1. ordered Rb0.5K0.5HI2 (No. 97), +3% uniaxial strain along [100]: hybrid DFT (HSE06) average volume per atom 38.3 Å3/atom
2. lead mercury tin sulfide Pb2HgSn3S6 (No. 12): PET-MAD-S 1.6 (machine-learned potential) average volume per atom 26.0 Å3/atom
3. Zr6O2N (No. 162): DFT (r2SCAN) average volume per atom 16.2 Å3/atom
4. Ta4CoP (P4/mcc): DFT-PBEsol average volume per atom 15.3 Å3/atom
5. Ir21B6Sn2 (Fm-3m): DFT (r2SCAN) average volume per atom 13.1 Å3/atom
6. ordered LiBa0.5Sr0.25Ca0.25P (No. 12): DFT-PBEsol average volume per atom 22.4 Å3/atom
7. Rb2ScSbSe4 (No. 10): DFT (LDA) average volume per atom 27.3 Å3/atom
8. C14H14N4O6 (No. 2): HSE06+D3(BJ) average volume per atom 9.0 Å3/atom [experiment: volume 9.08 Å³/atom (100 K, diffraction)]
9. Ti8Ru (I4/mmm), at 12 GPa: PET-OMAD-S (machine-learned potential) average volume per atom 14.5 Å3/atom
10. bismuth telluride Bi2Te3 (No. 12): PBEsol+D3(BJ) average volume per atom 32.3 Å3/atom [experiment: Bi2Te3 (R-3m): volume 33.95 Å³/atom (diffraction)]
11. intermetallic Y2Pt2In (No. 127), -1.5% biaxial strain in the (001) plane: SevenNet-l3i5 (machine-learned potential) average volume per atom 22.3 Å3/atom
12. BeTl2GeTe4 (No. 121), I-42m order with 33% unlike pairs: DFT (r2SCAN) average volume per atom 30.1 Å3/atom